compound, space group, system, functional, remark, result, experimental value
Mg3CdO4, Pm-3m, +2% biaxial strain in the (110) plane, PET-OMAD-S (machine-learned potential), -, "energy relative to the unstrained cell 8.014 meV/atom; mean in-plane stress, positive in tension 5.921 GPa", -
Ge₆Si₅Ta, #25, -, GFN1-xTB (tight binding), -, density of states within about 0.4 eV of the Fermi level 0.604 states/eV per atom, -
Cu₃SeTaTe₃, #160, under biaxial strain of -1.2% in the (101̄0) plane, GGA-PBE, -, calculated band gap 0.97 eV, -
orthorhombic SiSe2, Ibam, -, GW (G0W0 from PBEsol), -, calculated band gap 2.78 eV, SiSe2 (phase not stated): band gap 2.4 eV
Al₆N₅P, #156, -, GGA-PBEsol, -, bulk modulus 160 GPa, -
Ag₃BiO₃, #161, -, PBE+D3, -, mean electron effective mass 1.25 electron masses, -
As₃Ga₆PSb₂, #156, -, MACE-MPA-0 (machine-learned potential), -, volume 20.3 Å³ per atom, -
GaS, #187, using the GaSe cell parameters, r²SCAN+D3(BJ), -, mean electron effective mass 0.20 electron masses, -
CuKMoN₂, #115, "ε_[100] = -1.5%, uniaxial", GGA-PBE, -, "density of states within about 0.2 eV of the Fermi level 0.571 states/eV per atom; energy relative to the unstrained cell 1.841 meV/atom; uniaxial stress, positive in tension -2.049 GPa", -
Ag₂Cu₇Pt₃, #115, -, PET-OMat-S (machine-learned potential), without LO-TO splitting, highest zone-center phonon frequency 218 cm⁻¹, -
BiK₃, #225, at a pressure of 2 GPa, r²SCAN, doubtful, hole mass (harmonic mean over directions) 0.509 m_e, -
cubic GaP, -, -, revTPSS, -, calculated band gap 1.55 eV, "band gap 2.26 eV (zinc blende, indirect)"
InSb, P4/nmm, -, optB88-vdW, -, volume 30.6 Å³ per atom, InSb (F-43m): volume 33.98 Å³/atom (diffraction)
As₂CdGe, #39, under biaxial strain of -0.8% in the (100) plane, GGA-PBEsol, -, volume 24.9 Å³ per atom, -
CdHfSb₂, #160, at a pressure of 1 GPa, GGA-PBE, -, volume 34.4 Å³ per atom, -
Al₂CuIr, #123, at a pressure of 2 GPa, GGA-PBEsol, -, lowest optical phonon at the zone centre (negative if imaginary) 126.1 cm⁻¹, -
wurtzite CdSe, -, -, LDA, -, volume 26.9 Å³ per atom, volume 28.05 Å³/atom (diffraction)
As₅Hf₅O₂, #12, -, LDA, doubtful: it includes the strain energy of another functional's geometry, formation energy -1.51 eV per atom, -
O₄SnTe, #65, -, PET-OMat-S (machine-learned potential), -, lowest optical phonon at the zone centre (negative if imaginary) -79.63 cm⁻¹, -
AgAl3, Cmmm, "+1.6% uniaxial strain along [010], other dimensions held", GGA-PBEsol, -, mean distance to the nearest neighbour 2.833 Å; shortest distance from Al to its first shell of neighbours 2.833 Å; longest distance from Al to its first shell of neighbours 2.870 Å, -
N₂PbV, #166, -, PET-OMat-S (machine-learned potential), -, volume 13.0 Å³ per atom, -
ZrTiO4, R-3m, -, GGA-PBEsol, -, calculated smallest direct gap 1.847 eV, "ZrTiO4 (alloy, Pbcn): band gap 3.65 eV (diffuse reflectance at room temperature)"
zinc-blende AlP, F-43m, -, GGA-PBEsol, -, Poisson's ratio (Hill average) 0.277; Vickers hardness (empirical estimate) 6.870 GPa; longitudinal speed of sound in a polycrystal 7.932 km/s; transverse speed of sound in a polycrystal 4.406 km/s; elastic Debye temperature 533.5 K, "microindentation hardness 5.5 GPa, Debye temperature 687 K (300 K)"
BiS₃Sb, -, sheet, PBE+D3(BJ), -, ionization potential 6.07 eV, -